crystal	space group	system	functional	remark	result	lab value
Si5C4Ge	Cm	neutral native Ge interstitial (Ge_i), 30-atom cell, from the pure elements	rev-vdW-DF2	doubtful: it includes the strain energy of another functional's geometry	formation energy 7.02 eV	-
body-centered cubic elemental tantalum	-	(111) surface plane, 4.7 Å film	DFT (LDA)	doubtful: it includes the strain energy of another functional's geometry	surface energy 3.07 J/m²	Ta (bcc, Im-3m): mean surface energy = 2.8 J/m²
CdHg2ZnS4	Cm	(010) surface, 4.1 Å film	PBE+D4	-	ionization energy 5.88 eV	-
demicheleite-(I) (bismuth thioiodide)	-	(010) surface plane, 6.2 Å film	PW91	-	electron affinity 4.11 eV	BiSI (Pnma): electron affinity = 4.3 eV (film, nanostructure, UPS ionisation energy minus optical gap)